First-principles data

According to r2SCAN meta-GGA, Ba<sub>2</sub>PtNiSb<sub>2</sub> (barium platinum nickel antimonide) (P-6m2) has a cell volume per atom of 29.2 Å³ per atom.
At the HSE06 hybrid DFT level, ScHf2N3 (P-3m1) shows a cell volume per atom of 11.5 Å³ per atom.
According to DFT (PBEsol), Ba<sub>2</sub>CaB<sub>6</sub>O<sub>12</sub> (R-3) has a cell volume per atom of 12.3 Å³ per atom. When it is measured, the volume is 12.48 Å³/atom (diffraction).
At the r2SCAN meta-GGA level, In<sub>4</sub>GaN<sub>5</sub> (indium gallium nitride) (I4/m) (+1.6% [100] uniaxial strain) shows a cell volume per atom of 12.1 Å³ per atom.
According to r2SCAN meta-GGA, YbMn<sub>2</sub>Ge<sub>2</sub> (ytterbium manganese germanide) (I4/mmm) (ε<sub>biax</sub> = -1.6% in the (001) plane) (remark: not the ground state) has a cell volume per atom of 18.3 Å³ per atom. Experiment gives unstrained YbMn2Ge2 (I4/mmm) a volume of 17.89 Å³/atom (diffraction).
At the r²SCAN+D3(BJ) level, C<sub>28</sub>H<sub>16</sub>S<sub>2</sub> (P2<sub>1</sub>/c) (pressure: 4.5 GPa) shows a cell volume per atom of 8.3 Å³ per atom. In experiments on C28H16S2 (P21/c) at ambient pressure, the volume is 10.14 Å³/atom (113 K, diffraction).
At the rev-vdW-DF2 level, ZrHfSnSe<sub>6</sub> (zirconium hafnium tin selenide) (P3m1) shows a cell volume per atom of 25.5 Å³ per atom.
According to MS-PBEl, RaSrBiSbO<sub>6</sub> (F-43m) has a cell volume per atom of 16.1 Å³ per atom.